DFT results

At the rVV10 level, LuNiC₂ (No. 38) shows a lattice constant a of 3.495 Å, a lattice constant b of 4.505 Å and a lattice constant c of 6.018 Å. As measured, LuNiC2 (Amm2) has a = 3.45, b = 4.479, c = 5.986 Å (295 K, powder X-ray diffraction, on the paper's own axes). According to revPBE+D3, ordered Mg₀.₇₅Cd₀.₂₅ (No. 194) has a formation energy of -0.09 eV per atom. In experiments on it, the formation enthalpy is -22.6 kJ/mol for Mg3Cd, or -0.0585 eV/atom (DO19). According to rev-vdW-DF2, inverse spinel nickel ferrite (No. 74) has a bulk modulus of 180 GPa. As measured, NiFe2O4 (Fd-3m) has a bulk modulus of 187.7 GPa (polycrystal, 298 K, adiabatic). At the revPBE+D3 level, tetragonal potassium azide shows a formation energy of -0.19 eV per atom. Experiment gives it a formation enthalpy of -0.33 kcal/mol, or -0.00358 eV/atom. According to r2SCAN meta-GGA, SrIn₂As₂ (No. 194) has a lattice constant a of 4.251 Å and a lattice constant c of 18.219 Å. In experiments on SrIn2As2 (P63/mmc), a = 4.222, c = 18.11 Å (hexagonal EuIn2P2 type, single crystal, 200 K, single-crystal X-ray diffraction). According to vdW-DF-cx, molybdenum diiodide (No. 64) has a volume of 34.4 Å³ per atom. Measurements on it find a volume of 34.64 Å³/atom (diffraction). At the BLYP level, Ba₃Dy₂P₄S₁₆ (No. 60) shows a formation energy of -1.20 eV per atom. At the r2SCAN meta-GGA level, EuF2 (Fm-3m) shows a TO phonon at Γ of 186 cm⁻¹. Measurements on it find a zone-centre TO phonon of 203 cm⁻¹ (fluorite, 80 K). According to G0W0 and the Wannier-Mott model, for the lowest exciton, which may be dark or indirect, Ba₂BiInSe₅ (No. 36) (using the r2SCAN-rVV10 relaxed structure) (remark: estimated for the indirect exciton, with the direct one at 2.32 eV, and with the binding by the Wannier–Mott model) has a calculated optical gap of 2.03 eV. Experimentally, it has a band gap of 1.4 eV. According to mTASK, Ba₃Ta₂Se₉ (No. 14) (using the r2SCAN-rVV10 relaxed structure) has a calculated least direct gap of 2.04 eV. In experiments on Ba3Ta2Se9 (P21/c), the band gap is 1.6 eV (monoclinic Ba3TM2Se9 type, powder, 298 K, UV-vis diffuse reflectance). At the rev-vdW-DF2 level, B19 TiPt (No. 51) shows a volume of 15.4 Å³ per atom. When TiPt (Pm-3m) is measured, the volume is 16.26 Å³/atom (diffraction). At the revPBE level, rocksalt lanthanum monosulfide (No. 225) shows a TO phonon at Γ of 244 cm⁻¹.